Computed values

crystal, symmetry, case, experiment, theory, remark, result
Sr2ZrTiS6, P21/c, -, -, r2SCAN+rVV10, -, net moment 0.00 μB/atom
CuMo2N3, "P-6m2, No. 187", -, -, r2SCAN, -, volume 10.7 Å³/atom
SrCa3Hf4O12, R3, neutral O vacancy, -, r2SCAN with the RPA's correction, -, energy of a vacancy of O with the RPA's correction 7.20 eV
(NH4)4KMgZn6In2F21, "P1, No. 1", -, -, r2SCAN, -, volume 9.4 Å³/atom
Ta3ReSb12O32, "P1, No. 1", -, -, HSE06, -, computed band gap 1.94 eV
CsAgZnGeP4, I-4, -, -, r2SCAN+rVV10, -, computed least direct gap 1.45 eV
Be2Al2O5, "C2221, No. 20", -, -, HSE06, -, energy of formation -2.89 eV/atom
ZrSiSe, "Pnma, No. 62", -, "ZrSiSe (tetragonal P4/nmm): bulk modulus 80 GPa (298 K, Birch-Murnaghan fit, B0' = 16, high-pressure synchrotron XRD)", r2SCAN+rVV10, -, bulk modulus 115 GPa
Li4CdSi2Te3Se4, "C2, No. 5", -, -, "derived from HSE06, and from the study of doping limits (r2SCAN+rVV10, against HSE06's band edges)", -, span between the two doping limits 0.73 eV
AcSnGe, "Imma, No. 74", -, -, r2SCAN, -, bulk modulus 57 GPa
W7OsC8, "P-6m2, No. 187", -, -, r2SCAN, -, density 15.81 g/cm³; energy above competing phases 69 meV/atom; cohesive energy 7.89 eV/atom; states at Fermi level 0.16 per eV per atom
TiCoRuGa, F-43m, interstitial H, -, r2SCAN, -, binding energy of one added H atom -0.69 eV; volume that one added H atom takes up 4.7 Å³; change of the cell's net moment with one H atom added 0.69 μB
RbAlP2, P212121, -, -, r2SCAN, -, bulk modulus 32 GPa
AlSi2Te, "P-3m1, No. 164", -, -, r2SCAN+D4, -, net moment 0.00 μB/atom
Co3Rh2Pd4, "I4/mmm, No. 139", -, -, r2SCAN, -, energy of formation -0.01 eV/atom
KPa2ScP4, "R-3m, No. 166", "(0001) facet, a different cut", -, r2SCAN, may be polar, surface energy 0.75 J/m2
Pt3AgSn4, "Cmce, No. 64", (010) facet, -, r2SCAN, -, surface energy 0.95 J/m2
GaAl3Sb2As2, "P-4m2, No. 115", -, -, r2SCAN+rVV10, -, volume 25.6 Å³/atom
Heusler Co2HfGa, -, -, -, r2SCAN, -, energy of formation -0.46 eV/atom
YThSi2, "Cmcm, No. 63", (021) facet, -, r2SCAN, on (021), barrier to splitting gaseous N2 in r2SCAN 0.00 eV
GeSi2O6, C2, -, -, HSE06, -, net moment 0.00 μB/atom
orthorhombic Ba2SiO4, Pnma, -, volume 15.84 Å³/atom (diffraction), r2SCAN, -, volume 16.0 Å³/atom
Cu2GaAlS4, "I-4, No. 82", -, -, HSE06, -, computed least direct gap 2.61 eV; density 3.88 g/cm³; energy above competing phases 1 meV/atom
LiSr15(O2)16, "Cm, No. 8", -, -, r2SCAN0, the magnetic order is undecided, largest atomic moment 0.24 μB; magnetisation 0.02 T